First-principles data

Calculations on a Vac_S^× center (site 3 of 6) in Mo3 S6 Se2 V1 (P3m1, no. 156) (cell size N_atoms = 36) with r²SCAN+D3(BJ) yield a density of states within about 0.4 eV of the Fermi level of 0.171 states/eV per atom, a spin polarisation near the Fermi level of -30.86 %, a net spin moment of the cell of 2.784 μB and a largest spin moment on one atom of 0.942 μB.

Calculations on a Cd_Au center in Au1 In1 Pd2 (P4/mmm, no. 123) (1 in every 8 substituted) with DFT-HSE06 yield a substitution energy of -0.21 eV.

With DFT-HSE06, we obtain for a V_Ra^× center in N2 Ra1 Th1 (P63/mmc, no. 194) (cell size N_atoms = 32) a calculated widest gap near the Fermi level of 1.011 eV, a calculated gap between filled and empty levels of 0.000 eV, a net spin moment of the cell of 2 μB and a largest spin moment on one atom of 0.133 μB.

With r²SCAN+D3(BJ)-ATM, we obtain for the (001) face of Cu4 Y1 (I4/mmm, no. 139) (4.4-Å-thick slab) a surface energy of 1.42 J/m2.

Calculations on a Si_Mg^× center in Mg1 Ni1 Si1 (I4/mmm, no. 139) (30-atom simulation cell, with respect to the elemental phases) with DFT-r2SCAN yield a formation energy of 0.90 eV.

With DFT-HSE06, we obtain for Al4 Co7 Ir1 Ta4 (Fd-3m, no. 227) (well-separated dopants) (remark: doubtful: it includes the strain energy of another functional's geometry) an interaction energy of the pair (negative for attraction) of -0.050 eV.

With rev-vdW-DF2, we obtain for Ba5 In1 Pt2 (Fmmm, no. 69) a density of states within about 0.4 eV of the Fermi level of 0.770 states/eV per atom.

With DFT-PBEsol, we obtain for O substituting for C in Ge2Si5C (Amm2) (1 in 4) a density of states within about 0.4 eV of the Fermi level of 0.192 states/eV per atom.

With DD-RSH-CAM, we obtain for Sn substituting for V in FeVO4 (I-4m2) (1 in 4) a calculated widest gap near the Fermi level of 4.207 eV, a calculated gap between filled and empty levels of 0.821 eV, a net spin moment of the cell of 1 μB and a largest spin moment on one atom of 4.123 μB. Measurements on undoped FeVO4 (P-1) find an optical gap of 2.1 eV.

With DFT-r2SCAN, we obtain for a V_Mo^× center (site 5 of 5) in Mo5 Ta1 W1 (I4mm, no. 107) (cell size N_atoms = 35) a density of states within about 0.4 eV of the Fermi level of 0.548 states/eV per atom.

Calculations on Ag2 Cu5 (I4/mmm, no. 139) with DFT-PBEsol yield a volume of 12.9 Å³/atom.

Calculations on Al1 Au4 Y5 (P4/mmm, no. 123) with r²SCAN+SOC yield a volume of 23.1 Å³/atom.

With DFT-r2SCAN, we obtain for P substituting for Se in AgAlSnSe4 (I-4) (1 in 20) a calculated widest gap near the Fermi level of 0.778 eV and a calculated gap between filled and empty levels of 0.778 eV. As measured, undoped AgAlSnSe4 (tetragonal) has a band gap of 1.85 eV.

Calculations on a Fe_Ga center (site 2 of 3) in Al1 As5 B1 Ga3 (Cm, no. 8) (1 in every 15 substituted) with MACE-MPA-0 (machine-learned potential) yield a substitution energy of 1.42 eV.

With DFT-PBEsol, we obtain for the (100) face of Cl6 Cs2 Cu1 Mn1 (I4/mmm, no. 139) (3.6-Å-thick slab) an ionization potential of 5.79 eV.

Calculations on C2 Hf1 N2 Zr3 (C2/m, no. 12) with DFT-r2SCAN yield a lattice constant a of 5.679 Å, a lattice constant b of 3.280 Å, a lattice constant c of 10.86 Å, a density of 8.409 g/cm³, a mean distance to the nearest neighbour of 2.297 Å and a mean distance from Zr to its 6 nearest neighbours of 2.315 Å.

With r²SCAN+D4, we obtain for Bi1 Sb1 Se2 Te1 (R3m, no. 160) a calculated smallest direct gap of 0.790 eV. In experiments on Bi1 Sb1 Se2 Te1 (alloy, R-3m), the band gap is 0.26 eV (5 K, onset of infrared transmittance).

With r²SCAN+SOC, we obtain for a Zn_Cu^× center (next to 6 Cu, 5 La and 1 Zn) in Cu8 La3 Zn1 (P3m1, no. 156) (36-atom simulation cell, with respect to the elemental phases) (remark: doubtful: it includes the strain energy of another functional's geometry) a formation energy of -0.42 eV.

Calculations on a V_Ga^× center (site 1 of 3) in Al3 Ga3 In1 Sb7 (Imm2, no. 44) (cell size N_atoms = 28) with DFT-r2SCAN yield a mean outward shift of the defect site's first shell of neighbours of -0.205 Å and a largest shift of a host atom of 0.232 Å.

Calculations on an Y_La center in Ba3 La1 Mg4 (P4/mmm, no. 123) (1 in every 4 substituted) with SevenNet-l3i5 (machine-learned potential) yield a substitution energy of -0.03 eV.

With rev-vdW-DF2, we obtain for a Ca_i^× center in Ca2 Ga4 Ni1 Rh3 (P-4m2, no. 115) (cell size N_atoms = 30) a density of states within about 0.4 eV of the Fermi level of 0.440 states/eV per atom.

With DFT-PBEsol, we obtain for the (11-20) surface of Al5As2Sb3 (R3m) (4.2 Å film) an electron affinity of 3.81 eV.

Calculations on Mg1 S1 Te3 Zn3 (Pm, no. 6) with DFT-HSE06 yield a volume of 27.5 Å³/atom.

With DFT-r2SCAN, we obtain for C2 Fe5 V1 (P21, no. 4) (remark: doubtful) a calculated band gap of 0.00 eV.